DFT results

When Ba₂Mg₃Ge [R-3m] is calculated with AM05, the volume is 29.1 Å³/atom.
We ran hybrid DFT (HSE06) on Au₃CuCl₄ [I-42m] and found that its volume is 25.1 Å³/atom.
We ran DFT (r2SCAN) on rhombohedral lithium metaniobate [R3c] (+0.5% (11-20) biaxial strain) and found that its volume is 10.7 Å³/atom. When unstrained LiNbO3 (R3c) is measured, the volume is 10.61 Å³/atom (293 K, diffraction).
When LiAu [P4/mmm] (3 + 3 superlattice) is calculated with PET-OMAD-S (machine-learned potential), the volume is 16.4 Å³/atom.